DFT results

Compound  Space group  System  Method  Cell volume per atom [A^3/atom]  experiment
Rb2EuZn7  Cmcm  -  PBE+U  27.4  -
ordered K1.5Na0.5CrO4  No. 164  -2% uniaxial deformation along [0001]  LDA  14.3  unstrained K1.5Na0.5CrO4 (P-3m1): volume 15.97 Å³/atom (diffraction)
lead titanium tin oxide (Pb2TiSnO6)  No. 99  -  rVV10  14.5  -
gamma-TiCu  No. 129  at 20 gigapascals  PET-MAD-S 1.6 (machine-learned potential)  12.5  TiCu (P4/nmm) at ambient pressure: volume 14.22 Å³/atom (diffraction)
calcium lead hafnium oxide (Ca2PbHf3O9)  No. 123  at 4 gigapascals  MACE-MPA-0 (machine-learned potential)  13.7  -
IrRhPt6  P-6m2  -  SevenNet-0 (machine-learned potential)  15.4  -
gadolinium ruthenium oxide (Gd3RuO7)  No. 63  -  PBE+U  13.4  volume 13.11 Å³/atom (diffraction)
gallium aluminum phosphide (Ga5AlP6)  No. 21  under biaxial strain of +2.4% in the (001) plane  PBEsol  20.7  -
FePtNi intermetallic  No. 156  under biaxial strain of +1% in the (0001) plane  PBEsol  12.7  -
WCo3PtNi3  P-4m2  -  vdW-DF-cx  11.5  -
cubic Laves phase ZrNi2  -  -  PBE  14.1  volume 13.78 Å³/atom (diffraction)
ordered Cs2Hg0.5Cd0.5Te  No. 166  under biaxial strain of -1% in the (0001) plane  PET-OMAD-S (machine-learned potential)  41.8  -
ordered Cd0.5Zn0.5S  No. 115  +2% uniaxial deformation along [110]  Stillinger-Weber (force field)  22.3  -
ordered Si0.5Ge0.125Sn0.375  No. 3  -  LDA  25.0  -
magnesium tin selenide (MgSn5Se6)  No. 35  -  LDA  25.5  -
Bi4GaAlSb6  Pm  -  PBE  32.9  -
ordered In0.5Ga0.25Al0.25As  No. 156  -  MACE-MPA-0 (machine-learned potential)  26.6  -
nickel palladium germanide (NiPdGe2)  No. 31  under biaxial strain of -3% in the (001) plane  SevenNet-l3i5 (machine-learned potential)  15.0  -
SnZnS2  Pm  -1% uniaxial strain along [100]  rVV10  25.8  -
WTeO6  No. 99  -  MACE-MPA-0 (machine-learned potential)  14.1  -
barium tin lead oxide (Ba2SnPbO6)  No. 123  at 12 gigapascals  SevenNet-0 (machine-learned potential)  14.3  -
CoNiAl2 intermetallic  No. 10  -  PBE  11.9  -
GaAlAsSb  P3m1  -  LAK  27.3  -
MoSeTe  No. 164  under biaxial strain of +3% in the (0001) plane  LDA  22.8  -
ordered Sn0.5Ge0.5  No. 194  -  PET-OMAD-S (machine-learned potential)  23.6  -
BaAlSiH  No. 156  -  PET-MAD-S 1.6 (machine-learned potential)  21.1  -
Nb2W2SSe7  P3m1  at 2 GPa  GFN1-xTB (tight binding)  17.4  -
hafnium vanadium oxide (HfVO4)  No. 119  starting from the I-4m2 structure  LDA  11.9  -
GeSi2O6  No. 5  under biaxial strain of -3% in the (001) plane  PBEsol  12.4  -
ordered Sn0.125Si0.875  No. 25  at 2 gigapascals  PBEsol  21.1  -
potassium europium platinum arsenide (KEuPt2As2)  No. 164  -  PET-OMat-S (machine-learned potential)  25.0  -
TiCuAl2 intermetallic  No. 31  -  PBEsol  14.5  -